Crystal & Symmetry & expt. & Theory & Cell volume per atom [Å3/atom] \\
\hline
FeIr2Pd & R-3m & - & DFT-r2SCAN & 14 \\
Y2RhGeSi & C2/m & - & DFT-r2SCAN & 20 \\
CuBa & No. 62 & - & DFT-r2SCAN & 35 \\
CdPuO4(OH)2 & P1 & - & DFT-r2SCAN & 13 \\
Ga$_{8}$Au$_{3}$Mg$_{3}$ & No. 71 & - & DFT-r2SCAN & 18 \\
C17H12BrNO & P-1 & - & r2SCAN+rVV10 & 10 \\
In$_{3}$Mg$_{2}$Ba & No. 63 & - & DFT-r2SCAN & 29 \\
Mg2B2O5 & P21/c & volume = 9.51 Å³/atom (293 K, diffraction) & DFT-r2SCAN & 10 \\
Nb$_{2}$BaO$_{6}$ & No. 83 & Nb2BaO6 (P21/c): volume = 13.86 Å³/atom (diffraction) & DFT-r2SCAN & 14 \\
InPt$_{2}$Y$_{2}$ & No. 127 & - & DFT-r2SCAN & 22 \\
Sr2GdCu2RuO8 & P4/mbm & - & r2SCAN+U & 12 \\
NaBiCu$_2$F$_8$ & I422, no. 97 & - & r2SCAN+U & 13 \\